Calculated properties

PET-OMat-S (machine-learned potential) gives Cs$_{2}$Rh$_{2}$NiS$_{4}$ (space group Cm) a transverse speed of sound in a polycrystal of 1.110 km/s and an elastic Debye temperature of 125.8 K.
DFT-PBEsol gives FeAl$_{6}$Ge$_{2}$ (space group P-62m) a volume of 15.7 Å³/atom.
AM05 predicts that Sb$_{5}$BP$_{6}$ (space group C2/m) has a formation energy of 0.26 eV/atom.
DFT-r2SCAN gives palladium sulfide (space group P6$_{3}$/mmc) (biaxial ε$_{∥}$ = -1%, (0001) plane) (remark: without LO-TO splitting) a highest zone-center phonon frequency of 218 cm-1. When unstrained PdS (tetragonal PdS, P42/m) is measured, the highest zone-centre phonon is 400.1 cm⁻¹ (ceramic, 10 K, Raman scattering).
r²SCAN+D4 predicts that C$_{4}$Br$_{2}$F$_{6}$Te (space group C2/c) (constrained to the C$_{4}$Cl$_{2}$F$_{6}$Te lattice) has a hole mass (harmonic mean over directions) of 2.003 m_e.
optB88-vdW predicts that orthorhombic germanium monosulfide (space group Pnma) (+3.6% [100]/[010] shear strain) has a hole mass (harmonic mean over directions) of 1.065 m_e. As measured, unstrained GeS (orthorhombic layered, Pnma) has a hole mass of 1.59 m_e (along b, 77 K, ARPES).
DFT-PBEsol gives Ti$_{6}$In$_{2}$C (space group Fm-3m) a formation energy of -0.38 eV/atom.
PET-OMAD-S (machine-learned potential) predicts that In$_{5}$P$_{2}$As$_{2}$Sb (space group R3m) has a bulk modulus of 54 GPa.
LDA (VWN) gives Y$_{3}$Ir (space group Cmcm) a density of states within about 0.2 eV of the Fermi level of 1.215 states/eV per atom.
DFT-HSE06 predicts that γ-TiAl (space group P4/mmm) has a volume of 16.0 Å³/atom.
DFT-PBEsol predicts that Fe$_{3}$CoPdMn (space group P3m1) has a volume of 11.9 Å³/atom.
DFT-PBEsol gives scheelite-type yttrium orthovanadate (biaxial ε$_{∥}$ = +2.4%, (100) plane) (remark: doubtful) a mean electron effective mass of 2.85 m_e.
CHGNet 0.3.0 (machine-learned potential) gives ZrTi$_{2}$PdNi$_{3}$P$_{4}$ (space group Pm) (biaxial ε$_{∥}$ = +1.5%, (001) plane) an energy relative to the unstrained cell of 2.257 meV/atom and a mean in-plane stress, positive in tension of 1.696 GPa.
DFT-PBEsol predicts that MgBeGe$_{2}$P$_{4}$ (space group I-4) (constrained to the MgBeSi$_{2}$P$_{4}$ lattice) has a bulk modulus of 96 GPa.
DFT-r2SCAN gives Mg2C3 (space group Pnnm) (at 12 GPa) a volume of 11.3 Å³/atom.
DFT (LDA) predicts that NiAs-type titanium monosulfide (3 GPa) (remark: doubtful: the average over energy may be far from the value at the Fermi level itself, and can even change the other way) has a density of states within about 0.2 eV of the Fermi level of 0.545 states/eV per atom.
DFT-HSE06 gives TaMo (space group Fd-3m) a density of states within about 0.2 eV of the Fermi level of 0.647 states/eV per atom, a shear modulus (Hill average) of 46.87 GPa, a Young's modulus (Hill average) of 132.2 GPa, an elastic constant C11 of 373.2 GPa, an elastic constant C12 of 183.4 GPa and an elastic constant C44 of 27.98 GPa.
rev-vdW-DF2 gives GeSc2Te4 (space group R-3m) a formation energy of -0.29 eV/atom.
N12 gives Hf$_{4}$CN (space group I-4m2) (constrained to the Ti$_{4}$CN lattice) a density of states within about 0.2 eV of the Fermi level of 0.410 states/eV per atom.
PET-OMat-S (machine-learned potential) gives Nb$_{6}$Cu$_{7}$ (space group R-3m) a volume of 14.8 Å³/atom.
DFT-PBEsol predicts that PbZnTe$_{2}$ (space group P4/mmm) has a formation energy of 0.02 eV/atom.
DFT-r2SCAN gives FeS (space group P-6m2) (at 12 GPa) (remark: not the ground state) a net magnetic moment of 1.67 μB/atom.
DFT-PBEsol gives Ba$_{2}$BiNbO$_{6}$ (space group C2/m) a shear modulus (Hill average) of 43.65 GPa, a Young's modulus (Hill average) of 118.0 GPa, a Poisson's ratio (Hill average) of 0.352, a longitudinal speed of sound in a polycrystal of 5.147 km/s and a transverse speed of sound in a polycrystal of 2.460 km/s.
DFT-PBEsol gives Pb$_{2}$CdSnS$_{4}$ (space group P4mm) (biaxial ε$_{∥}$ = +1%, (001) plane) a volume of 24.3 Å³/atom.
GAM predicts that In$_{6}$O (space group R-3m) (remark: doubtful: it includes the strain energy of another functional's geometry) has a formation energy of 0.02 eV/atom.
DFT-r2SCAN gives MgHg$_{5}$SeTe$_{5}$ (space group P3m1) (-2.25% uniaxial strain parallel to [1-100]) a volume of 33.8 Å³/atom.
DFT-r2SCAN predicts that HfTi$_{2}$VO$_{8}$ (space group C222) (biaxial ε$_{∥}$ = +1.6%, (100) plane) has a volume of 12.1 Å³/atom.
DFT-PBEsol predicts that Sr$_{2}$Pt$_{3}$LiAs$_{4}$ (space group P-4m2) has a calculated band gap of 0.00 eV.
rev-vdW-DF2 gives TiSn$_{3}$S$_{7}$Te (space group P3m1) (-1.2% uniaxial strain parallel to [11-20]) an energy relative to the unstrained cell of 0.378 meV/atom and a uniaxial stress, positive in tension of -0.681 GPa.
DFT-r2SCAN gives hexalithium uranate (space group R-3m) (+2% uniaxial strain parallel to [1-100]) (remark: without LO-TO splitting) a highest zone-center phonon frequency of 715 cm-1.
r²SCAN+D3(BJ) predicts that C4HClN2S2 (space group P21/c) (at 1.5 GPa) has a lattice constant a of 7.341 Å, a lattice constant b of 10.72 Å, a lattice constant c of 7.605 Å, a density of 2.020 g/cm³, a mean distance to the nearest neighbour of 1.350 Å and a shortest distance from C to its first shell of neighbours of 1.082 Å.
DFT (LDA) predicts that Ru$_{2}$Co$_{3}$PtAl$_{6}$ (space group P4/mmm) has a density of states within about 0.4 eV of the Fermi level of 0.553 states/eV per atom and a largest spin moment on one atom of 0.000 μB.